First-principles data

Ru2Bi2O7 pyrochlore, -1.5% biaxial (110) strain at constant perpendicular cell length by DFT-r2SCAN → mean distance to the nearest neighbour 2.037 Å, shortest distance from Ru to its first shell of neighbours 1.971 Å, longest distance from Ru to its first shell of neighbours 1.987 Å
Si2GeSn in R3m, +1.6% uniaxial strain along [1-100] by rSCAN → computed band gap 0.0 eV
Cd4PTe2Br in Pmm2 by DFT-PBE (remark: without LO-TO splitting) → highest zone-center phonon frequency 307 cm-1
Ga2AlSb3 in Imm2, +3% uniaxial strain along [100] by DFT-PBE (remark: without LO-TO splitting) → highest zone-center phonon frequency 296 cm-1
AlInO3 in Pm-3m, cubic, under 6 GPa by DFT (LDA) → density of states within about 0.2 eV of the Fermi level 0.239 states/eV per atom
Ga2In2PAs3 in Pm, monoclinic by PET-OMat-S (machine-learned potential) → formation energy -0.3 eV/atom
Zr3BaO6 in R32, rhombohedral by DFT-PBEsol → volume 14 Å³/atom
AlNi3 in Fm-3m, cubic, in the unit cell of Ni3Sn by PET-OMat-S (machine-learned potential) → lowest optical phonon at the zone centre (negative if imaginary) 120.4 cm⁻¹
Fe3Sn in Fm-3m by DFT-PBEsol → density of states within about 0.2 eV of the Fermi level 0.828 states/eV per atom, mean Fermi velocity 3.462 10⁵ m/s, spin polarisation near the Fermi level -36.57 %, largest spin moment on one atom 2.628 μB; vs experimental value: Fe3Sn (P63/mmc): ordered moment = 2.27 μB (single crystal, for Fe, 2 K, SQUID saturation magnetisation per Fe)
Zr3Hf2Se10 in C2/m, monoclinic by DFT-r2SCAN (remark: doubtful) → density of states within about 0.4 eV of the Fermi level 0.258 states/eV per atom
Al2GaIn3N6 in Cm, monoclinic by HSE06@PBE → computed smallest direct gap 1.854 eV
SnSi7 in P3m1, trigonal, biaxially strained by +1% in the (0001) plane by DFT-r2SCAN → volume 22 Å³/atom
IrTiSr2O6 in P4/mmm, tetragonal by MACE-MPA-0 (machine-learned potential) → formation energy -2.5 eV/atom
Ni4PdPtMn2 in Pmmm, orthorhombic by DFT (LDA) → net magnetic moment 1.1 μB/atom
BiFeSrBaO6 in F-43m, cubic, under 8 GPa by DFT-PBEsol (remark: not the ground state) → net magnetic moment 0.3 μB/atom
Ge2SnN4 in Pm, monoclinic by PET-OMat-S (machine-learned potential) → formation energy 0.1 eV/atom
MnScBC in P4mm, tetragonal by DFT-PBEsol → net magnetic moment 0.3 μB/atom
InCu2ScO4 in P-3m1, trigonal by LDA+U → volume 13 Å³/atom
NaLiV2Se4 in P2/m by PW91 → net magnetic moment 0.5 μB/atom
InS in Pnnm, orthorhombic, strained +1.5% in shear between [100] and [001] by MACE-MPA-0 (machine-learned potential) (remark: doubtful: it relaxed to a cell whose proportions differ from the given one's by over 8%) → energy relative to the unstrained cell 0.211 meV/atom, shear stress 0.182 GPa
Al2B2N3Sb in P-6m2, hexagonal by HSEsol → computed band gap 0.0 eV
Al3Ga3AsP5 in P1, triclinic, strained +4.5% in shear between [100] and [001] by PBE+D3(BJ) → computed band gap 1.2 eV
Sn3GeS4 in Cm, monoclinic by rev-vdW-DF2 → mean electron effective mass 0.28 m_e
AlGaZnO4 in Imma, orthorhombic, biaxially strained by +1.5% in the (100) plane by PET-OMat-S+D3(BJ) (machine-learned potential) → volume 10 Å³/atom